Simulation summary

| Compound | Space group | System | Method | Remark | Result | experimental value |
|---|---|---|---|---|---|---|
| CaSn2S5 | P-1 | (010) surface, 12.8 Å film | vdW-DF | - | EA 5.11 eV | - |
| Ti5Ge3O | P6_3/mcm, hexagonal | neutral V_Ge, 36-atom supercell, referenced to the pure elements | DFT-r2SCAN | - | E_form 3.39 eV | - |
| PtCoFe2 | I-4m2, tetragonal | neutral Fe_Pt, supercell size: 36 atoms | r2SCAN+rVV10 | - | density of electronic states g(E) within roughly 0.4 eV on either side of the Fermi level 0.672 states/eV per atom; spin polarization near E_F -61.98 %; largest single-site spin moment (m_max) 3.180 μB | - |
| Cs2NiP2S6 | P21/c | Rb substituting for Cs, 1 in 8 | DFT-r2SCAN | - | net spin magnetisation per cell 8 μB; largest single-site spin moment (m_max) 1.454 μB | - |
| Y3NiIn3Sn2 | P-62m | (10-10) surface, 6.5 Å film | vdW-DF2 | doubtful: it includes the strain energy of another functional's geometry | surface energy σ 0.54 J/m2 | - |
| PdYBa2O6 | Fm-3m, cubic | - | r2SCAN+SOC | - | density of electronic states g(E) within roughly 0.4 eV on either side of the Fermi level 0.757 states/eV per atom | - |
| zircon-type lutetium orthovanadate | - | H_O, 1 in every 24 substituted | DFT-HSE06 | - | computed largest gap near E_F 2.283 eV; computed HOMO-LUMO gap 2.283 eV; net spin magnetisation per cell 1 μB; largest single-site spin moment (m_max) 0.721 μB | undoped LuVO4 (I41/amd): band gap 3.87 eV (luminescence excitation spectra) |
| Sn3Ga2InAg2 | C222, orthorhombic | - | SevenNet-l3i5 (machine-learned potential) | doubtful: it relaxed to a cell whose proportions differ from the given one's by over 8% | mean atomic volume 23.3 Å^3/atom | - |
| BiY4As2Se | P2/m, monoclinic | Zr_Y (next to 3 As, 2 Bi and 1 Se), 1 in every 16 substituted | DFT-r2SCAN | - | density of electronic states g(E) within roughly 0.4 eV on either side of the Fermi level 0.294 states/eV per atom | - |
| Ti2GeO6 | C2/c, monoclinic | (001) face, film thickness 10.1 Å | DFT-r2SCAN | - | E_vac − E_VBM 7.80 eV | - |
| Ni5Co | P-6m2, hexagonal | (11-20) face, film thickness 3.7 Å | DFT-HSE06 | - | computed E_g 0.00 eV | - |
| W3VN4 | Pmm2, orthorhombic | - | DFT-PBEsol | - | density of electronic states g(E) within roughly 0.4 eV on either side of the Fermi level 0.501 states/eV per atom | - |